GaHf₂C(112̄0) (R3̄m, No. 166), thickness t = 8.1 Å by r²SCAN+SOC -> average DOS within approximately ±0.2 eV of the Fermi level 0.500 states/eV per atom
Pt₅S₃Se₆Te (P3m1, No. 156), neutral Sᵢ, supercell of 45 atoms by r²SCAN+D3(BJ) -> greatest distance moved by any host atom 0.716 angstrom
InNi₄Y (F4̄3m, No. 216) by r²SCAN+rVV10 -> average DOS within approximately ±0.4 eV of the Fermi level 0.736 states/eV per atom
Cu₃LaO₄ (Pm3̄n, No. 223), Ag_{Cu}, 1 of 12 replaced by r²SCAN+rVV10 -> average DOS within approximately ±0.4 eV of the Fermi level 0.374 states/eV per atom
BiSBr (bismuth sulfide bromide) (P2₁/m, No. 11), 2D slab, 2 ML by r²SCAN+D3(BJ) -> ionization potential 6.71 eV
HfTi4N (P-1), neutral Hf-on-Ti antisite (14-fold site), 36-atom cell by rev-vdW-DF2 -> average DOS within approximately ±0.4 eV of the Fermi level 0.941 states/eV per atom
Ti₃ZrTe₁₂ (Cm, No. 8) by PET-OMat-S (machine-learned potential) (remark: doubtful: it includes the strain energy of another functional's geometry) -> formation enthalpy -0.54 eV per atom
Nb2Co3Ir3 (Fmmm) by LDA (remark: doubtful: it includes the strain energy of another functional's geometry) -> enthalpy of mixing ΔH_mix from the Pm3̄m end members NbIr₃ and NbCo₃ 26.13 meV atom⁻¹
AlPd₂(001) (Pnma, No. 62), thickness t = 7.8 Å by LDA -> average DOS within approximately ±0.2 eV of the Fermi level 0.352 states/eV per atom
GdSi, (010) film, about 8 Å thick, with La for the outermost Gd by r2SCAN -> average DOS within approximately ±0.2 eV of the Fermi level 0.406 states/eV per atom, degree of spin polarisation around E_F 10.82 %, largest atomic spin magnetic moment 7.366 μB
Cd₅SSeTe₃(112̄0) (R3m, No. 160), thickness t = 8.9 Å by r2SCAN -> electron affinity 3.96 eV
Ir₅La₂B₄ (Fmmm, No. 69), Ru_{Ir} (site 2 of 3), 1 of 15 replaced by PBEsol -> substitution energy E_sub 0.01 eV
Zn₃V₂O₈ (trizinc divanadate) (R3̄m, No. 166) by HSE06 -> elastic tensor component C44 51.97 GPa, VRH Poisson's ratio 0.327, v_L (polycrystal) 6.379 km/s, v_t (polycrystal) 3.235 km/s, Debye temperature (elastic) 483.2 K
ZrCu₂Rb₂S₄ (P1̄, No. 2), Ba_{Rb}, 1 of 6 replaced by r²SCAN+SOC -> calculated largest spacing between adjacent energy levels near the Fermi level 0.250 eV, calculated E_LUMO − E_HOMO 0.000 eV
AuBe5-type Ni₅U by r2SCAN -> formation enthalpy -0.21 eV per atom [experiment: formation enthalpy = -237.2 kJ/mol (295 K, solution calorimetry in liquid aluminium)]
Y₃Mg₂(101) (P4/mmm, No. 123), thickness t = 10.9 Å by HSE06 -> calculated electronic band gap 0.00 eV